ordered Sn0.5Si0.5O2 [Pmma, orthorhombic], P = 3 GPa; DFT (PBE); CBM effective mass 0.52 m_e
GaBP2 [P-3m1, trigonal]; DFT (LDA); N(E) within ~0.2 eV of EF 0.312 states/eV per atom
In2CTe [R3m, rhombohedral], +2% biaxial strain parallel to (0001); MACE-MPA-0 (machine-learned potential); E_strained − E_unstrained 5.568 meV/atom; avg. in-plane stress (+ = tension) 1.717 GPa
PdNi3Sn2Si2 [Pm, monoclinic], -1.5% biaxial strain parallel to (001); DFT (PBEsol); a 5.192 Å; unit cell dimension b 3.572 Å; cell parameter along the c axis 6.429 Å; crystal density 8.022 g/cc; mean NN distance 2.354 Å; shortest Si–neighbor distance in the first coordination shell 2.247 Å
Chevrel phase Mo6CaS8, -0.8% [0001] uniaxial strain; PET-OMat-S (machine-learned potential); cell volume per atom 18.7 Å3/atom
rock-salt LaTe; DFT (PBE); bulk elastic modulus 57 GPa; vs observed: bulk modulus 60.6 GPa
Mg3PSb [P3m1, trigonal]; GLLB-SC; reciprocal of the direction-averaged inverse hole effective mass 0.333 m_e
Ga4P3As [Amm2]; DFT (PBE); reciprocal of the direction-averaged inverse hole effective mass 0.193 m_e
delafossite PdCoO2 [R-3m], -1.5% uniaxial strain along [1-100]; DFT (PBEsol); mean Fermi speed 5.215 10⁵ m/s; E_strained − E_unstrained 1.883 meV/atom; uniaxial stress σ (positive in tension) -3.837 GPa
Ni2In3 [P-3m1, trigonal]; DFT (LDA); formation energy per atom -0.20 eV per atom; vs observed: formation enthalpy -104 kJ/mol (at 298 K)
Ge, isolated sheet; optB86b-vdW; calculated VBM–CBM gap 0.00 eV
BiSbSTe2 [Pm], +2.25% biaxial strain in the (001) plane, other dimensions held; DFT (PBEsol); E_strained − E_unstrained 7.976 meV/atom; avg. in-plane stress (+ = tension) 1.787 GPa